Simulation summary

According to r²SCAN+SOC, a neutral Sc vacancy (next to 12 Al and 4 Sc) in LaSc3Al8 in Cm (36-atom cell) has a D(E) averaged from about 0.4 eV below to about 0.4 eV above EF of 0.526 states/eV per atom.
At the mBEEF level, ScRh4 in C2/m, No. 12 shows a D(E) averaged from about 0.4 eV below to about 0.4 eV above EF of 0.916 states/eV per atom.
At the DFT (PBEsol) level, Pt2Cu3 in P42/m, No. 84 shows a D(E) averaged from about 0.4 eV below to about 0.4 eV above EF of 0.653 states/eV per atom.
At the DFT (PBEsol) level, the neutral point defect V_Pt in La4Pt in I4/m, No. 87 (periodic cell with 25 atoms) shows a D(E) averaged from about 0.4 eV below to about 0.4 eV above EF of 1.355 states/eV per atom.
At the DFT (r2SCAN) level, Zr4Mo3WSi4 in C2/m shows a D(E) averaged from about 0.4 eV below to about 0.4 eV above EF of 0.484 states/eV per atom and an energy relative to the composition-weighted average of ZrMoSi and ZrWSi in their I4/mmm forms of 0.47 meV per atom.
At the hybrid DFT (HSE06) level, the point defect Zn_Sn (site 1 of 3) in Ba2Pt3AgSn4 in P-4m2, No. 115 (substituted fraction x = 1/16) shows a D(E) averaged from about 0.4 eV below to about 0.4 eV above EF of 0.428 states/eV per atom.
At the BEEF-vdW level, the neutral point defect V_Ge in Cu2GeSTe2 in Cm, No. 8 (periodic cell with 30 atoms) shows a D(E) averaged from about 0.4 eV below to about 0.4 eV above EF of 0.476 states/eV per atom.
According to DFT (PBEsol), Nb substituting for Ta (site 1 of 2) in Ta4AlB10 in P6/mmm (8.33% Nb) has a D(E) averaged from about 0.4 eV below to about 0.4 eV above EF of 0.251 states/eV per atom.
At the DFT (PBEsol) level, ZrFeNi2Pd2 in Imm2, No. 44 shows a D(E) averaged from about 0.4 eV below to about 0.4 eV above EF of 1.049 states/eV per atom, a spin polarization around the Fermi energy of -56.89 % and a maximum local spin moment of 2.923 μB.
Experimentally, Fe2B (I4/mcm) has an ordered moment of 1.9 μB (tetragonal CuAl2-type, for Fe). At the WC level, diiron boride in I4/mcm, No. 140 shows a D(E) averaged from about 0.4 eV below to about 0.4 eV above EF of 0.917 states/eV per atom, a spin polarization around the Fermi energy of -1.85 % and a maximum local spin moment of 1.586 μB.
At the DFT (PBEsol) level, the point defect Pd_Nb in CrB-type niobium monoboride (substituted fraction x = 1/14) shows a D(E) averaged from about 0.4 eV below to about 0.4 eV above EF of 0.313 states/eV per atom.
According to hybrid DFT (HSE06), the point defect Bi_Ru in KScRu2O6 in Imm2, No. 44 (substituted fraction x = 1/6) (remark: doubtful: the average over energy may be far from the value at the Fermi level itself, and can even change the other way) has a D(E) averaged from about 0.4 eV below to about 0.4 eV above EF of 0.068 states/eV per atom and a spin polarization around the Fermi energy of -91.51 %.
According to hybrid DFT (HSE06), a neutral Ag vacancy (site 4 of 4) in AgAl in I4mm (24-atom cell) has a D(E) averaged from about 0.4 eV below to about 0.4 eV above EF of 0.324 states/eV per atom.
According to r²SCAN+rVV10, the point defect Cr_V in WVS4 in P-3m1, No. 164 (substituted fraction x = 1/6) has a D(E) averaged from about 0.4 eV below to about 0.4 eV above EF of 0.178 states/eV per atom, a spin polarization around the Fermi energy of -61.16 %, a net spin magnetisation per cell of 4.858 μB and a maximum local spin moment of 2.031 μB.
At the BEEF-vdW level, Ti2MnCo6As6 in R-3 shows a D(E) averaged from about 0.4 eV below to about 0.4 eV above EF of 0.734 states/eV per atom, a spin polarization around the Fermi energy of -2.15 % and a maximum local spin moment of 3.840 μB.
At the DFT (r2SCAN) level, the neutral point defect Ge_Ca (8-fold site) in Ca4Ag3Ge in R-3m, No. 166 (periodic cell with 32 atoms) shows a D(E) averaged from about 0.4 eV below to about 0.4 eV above EF of 0.371 states/eV per atom.
According to DFT (PBEsol), the neutral point defect Ta_W in Ta2V3W in R-3m, No. 166 (periodic cell with 24 atoms) has a D(E) averaged from about 0.4 eV below to about 0.4 eV above EF of 0.874 states/eV per atom.
According to DFT (r2SCAN), Hf3NbN4 in C2/c has a D(E) averaged from about 0.4 eV below to about 0.4 eV above EF of 0.291 states/eV per atom.
At the DFT (r2SCAN) level, the neutral point defect Ga_Cu in Y2Pd4CuGa3 in P-4m2, No. 115 (periodic cell with 40 atoms) shows a D(E) averaged from about 0.4 eV below to about 0.4 eV above EF of 0.511 states/eV per atom.
At the mTASK level, a neutral Hf vacancy (site 1 of 4) in Hf7C3 in R-3m (30-atom cell) shows a D(E) averaged from about 0.4 eV below to about 0.4 eV above EF of 0.511 states/eV per atom.
According to r²SCAN+D3(BJ)-ATM, L12 NbRu3 has a D(E) averaged from about 0.4 eV below to about 0.4 eV above EF of 1.049 states/eV per atom.
According to hybrid DFT (HSE06), the neutral point defect V_F (4-fold site) in Rb2NaNbOF5 in I4mm, No. 107 (periodic cell with 30 atoms) (remark: doubtful: the average over energy may be far from the value at the Fermi level itself, and can even change the other way) has a D(E) averaged from about 0.4 eV below to about 0.4 eV above EF of 0.200 states/eV per atom.
At the hybrid DFT (HSE06) level, ordered SrGa1.5Al0.5 in P-6m2, No. 187 shows a D(E) averaged from about 0.4 eV below to about 0.4 eV above EF of 0.318 states/eV per atom.
At the DFT (r2SCAN) level, the neutral point defect B_i in Ta2NbMoCo8 in P3m1, No. 156 (periodic cell with 36 atoms) shows a D(E) averaged from about 0.4 eV below to about 0.4 eV above EF of 1.068 states/eV per atom, a spin polarization around the Fermi energy of -23.83 % and a maximum local spin moment of 1.823 μB.